Simulation summary

ordered Cd0.25Hg0.75Cl2 (space group No. 111) | PBE+D3(BJ) | formation energy: -0.76 eV/atom
AgMnAsS3 (space group No. 9) | PBE (remark: not the ground state) | formation energy: -0.26 eV/atom
HfZrTa2Si4 (space group No. 6) | PBEsol | formation energy: -0.72 eV/atom
ZrSiC2 (space group No. 156) | PBE | formation energy: -0.07 eV/atom
platinum diphosphide (space group No. 164) | LDA (remark: doubtful: it includes the strain energy of another functional's geometry) | formation energy: -0.29 eV/atom
Ca4Co6MoO16 (space group No. 42) | PBE+U | formation energy: -2.04 eV/atom
Pb2AsVO6 (space group Pmm2) | PBEsol | formation energy: -1.60 eV/atom
Li2TaSbO6 (space group No. 148) | SevenNet-0 (machine-learned potential) | formation energy: -2.21 eV/atom
Zn2PCl (space group P3m1) | LDA | formation energy: -0.40 eV/atom
PbSb2O6-type strontium metaantimonate (space group No. 162) | LDA (remark: doubtful: it includes the strain energy of another functional's geometry) | formation energy: -2.23 eV/atom
HfSiC2 (space group No. 156) | PET-OMat-S (machine-learned potential) | formation energy: -0.08 eV/atom
cobalt monosilicide (space group No. 62) | RPBE (remark: doubtful: it includes the strain energy of another functional's geometry) | formation energy: -0.43 eV/atom [experiment: CoSi (P213): formation enthalpy -100.3 kJ/mol]
orthorhombic tin difluoride | PBE (remark: doubtful: it includes the strain energy of another functional's geometry) | formation energy: -2.26 eV/atom [experiment: SnF2 (C2/c): formation enthalpy -672.1 kJ/mol, or -2.322 eV per atom (at 298 K, by solution calorimetry)]
low cristobalite (silicon(IV) oxide) | PBE+rVV10L (remark: doubtful: it includes the strain energy of another functional's geometry) | formation energy: -2.83 eV/atom [experiment: formation enthalpy -3.142 eV/atom (α-cristobalite, 298 K)]
MoVSe4 (space group No. 65) | PBE | formation energy: -0.38 eV/atom
AgCoCuBi (space group No. 156) | PBEsol | formation energy: 0.56 eV/atom
L10 NiFe | MS2 (remark: doubtful: it includes the strain energy of another functional's geometry) | formation energy: -0.06 eV/atom
ZrSn3O8 (space group No. 3) | SevenNet-l3i5+D3(BJ) (machine-learned potential) | formation energy: -2.14 eV/atom
InGaAlP3 (space group No. 156) | PET-MAD-S 1.6 (machine-learned potential) | formation energy: -0.51 eV/atom
Hf2Ti2CrN5 (space group No. 107) | PBEsol | formation energy: -1.66 eV/atom
AgCuN (space group No. 194), initial space group P63mc | PET-OMAD-S (machine-learned potential) | formation energy: 0.75 eV/atom
Ta7Co6C8 (space group No. 175) | PBE | formation energy: 0.04 eV/atom
ZrPtS4 (space group No. 10) | PET-OMAD-S+D3(BJ) (machine-learned potential) | formation energy: -1.01 eV/atom
GaAlNP (space group R3m) | PBE | formation energy: -0.38 eV/atom
SrZrPd2P2 (space group No. 160) | vdW-DF (remark: doubtful: it includes the strain energy of another functional's geometry) | formation energy: -0.77 eV/atom
SrHgO2 (space group No. 62) | PBEsol | formation energy: -1.63 eV/atom
ordered PtGe0.4Si0.6 (space group No. 12) | PBEsol | formation energy: -0.41 eV/atom
Ta3Ga2 (space group No. 127) | PBEsol | formation energy: -0.30 eV/atom
AgAu3S8 (space group Amm2) | AM05 (remark: doubtful: it includes the strain energy of another functional's geometry) | formation energy: 0.18 eV/atom
TaWS4 (space group No. 187) | LDA | formation energy: -1.13 eV/atom
G-phase Zr6Co16Si7 | PBE | formation energy: -0.68 eV/atom
MoWO5 (space group No. 107) | PBE | formation energy: -1.87 eV/atom